At the EAM (force field) level, L10 PdPt (space group P4/mmm) shows a G<sub>Hill</sub> of 63.99 GPa, an aggregate Young's modulus Y (VRH) of 177.9 GPa, a ΔH<sub>mix</sub> from the Fm-3m end members Pt and Pd of 12.12 meV per atom, a Poisson's ratio (Voigt–Reuss–Hill average) of 0.390, a polycrystalline longitudinal elastic wave velocity v<sub>l</sub> of 4.566 km s⁻¹ and an aggregate shear-wave velocity V<sub>S</sub> of 1.942 km s⁻¹.
According to SevenNet-l3i5+D3(BJ) (machine-learned potential), MgO<sub>6</sub>Sn<sub>5</sub> (space group Pmm2, no. 25) has a G<sub>Hill</sub> of 21.40 GPa, an aggregate Young's modulus Y (VRH) of 53.69 GPa and a Poisson's ratio (Voigt–Reuss–Hill average) of 0.254.
At the PET-OMat-S (machine-learned potential) level, Ir2Pd3 (space group Immm) shows a G<sub>Hill</sub> of 87.84 GPa and an aggregate Young's modulus Y (VRH) of 232.6 GPa.
At the PET-OMAD-S (machine-learned potential) level, Ga<sub>2</sub>InN<sub>6</sub>Sc<sub>3</sub> (space group Cm, no. 8) shows a G<sub>Hill</sub> of 115.8 GPa, an aggregate Young's modulus Y (VRH) of 289.3 GPa, a highest zone-center phonon frequency of the computed cell of 672.6 cm^-1, a Poisson's ratio (Voigt–Reuss–Hill average) of 0.250, a polycrystalline longitudinal elastic wave velocity v<sub>l</sub> of 7.599 km s⁻¹ and an aggregate shear-wave velocity V<sub>S</sub> of 4.390 km s⁻¹.
According to GGA-PBEsol, Ga3Al2As4Sb (space group R3m) has a G<sub>Hill</sub> of 31.53 GPa, an aggregate Young's modulus Y (VRH) of 81.40 GPa, a second-order elastic constant C<sub>11</sub> of 107.5 GPa, a second-order elastic constant C<sub>12</sub> of 51.68 GPa, a second-order elastic constant C<sub>13</sub> of 33.35 GPa and a second-order elastic constant C<sub>33</sub> of 132.3 GPa.
According to GGA-PBEsol, rock-salt ClLi (space group Fm-3m, no. 225) has a G<sub>Hill</sub> of 23.73 GPa, an aggregate Young's modulus Y (VRH) of 58.09 GPa, a second-order elastic constant C<sub>11</sub> of 63.48 GPa, a second-order elastic constant C<sub>12</sub> of 20.89 GPa, a second-order elastic constant C<sub>44</sub> of 25.50 GPa and a Poisson's ratio (Voigt–Reuss–Hill average) of 0.224. Experiment gives it a shear modulus of 19.23 GPa (NaCl structure, polycrystal, 298 K, Voigt-Reuss-Hill average of single-crystal constants, from single-crystal elastic constants), a Young's modulus of 47.97 GPa (NaCl structure, polycrystal, 298 K, Voigt-Reuss-Hill average of single-crystal constants, from single-crystal elastic constants), a C11 of 49.4 GPa (300 K), a C12 of 22.23 GPa (NaCl type, single crystal, 299 K), a C44 of 25 GPa (cubic, 298 K) and a Poisson's ratio of 0.245 (298 K).
At the PET-OMAD-S (machine-learned potential) level, C<sub>4</sub>SnZr<sub>3</sub> (space group P-43m, no. 215) shows a G<sub>Hill</sub> of 39.64 GPa, an aggregate Young's modulus Y (VRH) of 108.8 GPa, a highest zone-center phonon frequency of the computed cell of 670.1 cm^-1 and a formation energy referenced to the F-43m phases of ZrC and SnC of 65.46 meV per atom.
According to PET-OMat-S (machine-learned potential), Al<sub>12</sub>Ta (space group Im-3, no. 204) has a G<sub>Hill</sub> of 35.07 GPa, an aggregate Young's modulus Y (VRH) of 92.24 GPa, a second-order elastic constant C<sub>11</sub> of 136.4 GPa, a second-order elastic constant C<sub>12</sub> of 56.47 GPa, a second-order elastic constant C<sub>44</sub> of 32.14 GPa and a Poisson's ratio (Voigt–Reuss–Hill average) of 0.315.
According to PET-OMat-S (machine-learned potential), Ta2MoCo (space group Fm-3m) has a G<sub>Hill</sub> of 83.92 GPa, an aggregate Young's modulus Y (VRH) of 221.0 GPa, a second-order elastic constant C<sub>11</sub> of 311.8 GPa, a second-order elastic constant C<sub>12</sub> of 145.9 GPa and a second-order elastic constant C<sub>44</sub> of 84.59 GPa.
According to SevenNet-0 (machine-learned potential), AsGa<sub>3</sub>In<sub>3</sub>P<sub>2</sub>Sb<sub>3</sub> (space group Pm, no. 6) has a G<sub>Hill</sub> of 17.12 GPa, an aggregate Young's modulus Y (VRH) of 45.46 GPa, a highest zone-center phonon frequency of the computed cell of 301.9 cm^-1 and a formation energy referenced to the Pm phases of InGaAsSb and InGaPSb of 1.115 meV per atom.
At the SevenNet-0 (machine-learned potential) level, NbSi<sub>4</sub>W (space group Cmmm, no. 65) shows a G<sub>Hill</sub> of 61.54 GPa, an aggregate Young's modulus Y (VRH) of 168.0 GPa, a Poisson's ratio (Voigt–Reuss–Hill average) of 0.365, a polycrystalline longitudinal elastic wave velocity v<sub>l</sub> of 6.221 km s⁻¹, an aggregate shear-wave velocity V<sub>S</sub> of 2.872 km s⁻¹ and a θ<sub>D</sub> from the mean sound velocity of 395.6 K.
At the MACE-MPA-0 (machine-learned potential) level, GeInO<sub>7</sub>ScSi (space group P1, no. 1) shows a G<sub>Hill</sub> of 54.54 GPa, an aggregate Young's modulus Y (VRH) of 144.7 GPa and a highest zone-center phonon frequency of the computed cell of 1004 cm^-1.
According to GFN1-xTB (tight binding), ordered In<sub>0.125</sub>Ga<sub>0.125</sub>Al<sub>0.75</sub>P<sub>0.75</sub>As<sub>0.25</sub> (space group Cm, no. 8) has a G<sub>Hill</sub> of 32.79 GPa, an aggregate Young's modulus Y (VRH) of 84.78 GPa, a highest zone-center phonon frequency of the computed cell of 413.2 cm^-1 and a formation energy referenced to the R3m phases of GaAl<sub>3</sub>P<sub>3</sub>As and InAl<sub>3</sub>P<sub>3</sub>As of -12.47 meV per atom.
At the GGA-PBEsol level, AsBa<sub>6</sub>N<sub>2</sub>P (space group Fm-3m, no. 225) shows a G<sub>Hill</sub> of 27.58 GPa, an aggregate Young's modulus Y (VRH) of 68.28 GPa, a highest zone-center phonon frequency of the computed cell of 370.8 cm^-1, a Poisson's ratio (Voigt–Reuss–Hill average) of 0.238, a polycrystalline longitudinal elastic wave velocity v<sub>l</sub> of 3.905 km s⁻¹ and an aggregate shear-wave velocity V<sub>S</sub> of 2.290 km s⁻¹.
According to PET-OMat-S (machine-learned potential), C<sub>3</sub>NbTa<sub>2</sub> (space group P-3m1, no. 164) has a G<sub>Hill</sub> of 174.2 GPa, an aggregate Young's modulus Y (VRH) of 438.9 GPa, a second-order elastic constant C<sub>11</sub> of 523.9 GPa, a second-order elastic constant C<sub>12</sub> of 176.1 GPa, a second-order elastic constant C<sub>13</sub> of 212.7 GPa and a second-order elastic constant C<sub>33</sub> of 487.4 GPa.
According to MACE-MPA-0 (machine-learned potential), CoCu (space group P-6m2) has a G<sub>Hill</sub> of 59.22 GPa, an aggregate Young's modulus Y (VRH) of 158.4 GPa, a second-order elastic constant C<sub>11</sub> of 278.5 GPa, a second-order elastic constant C<sub>12</sub> of 175.1 GPa, a second-order elastic constant C<sub>13</sub> of 74.32 GPa and a second-order elastic constant C<sub>33</sub> of 273.1 GPa.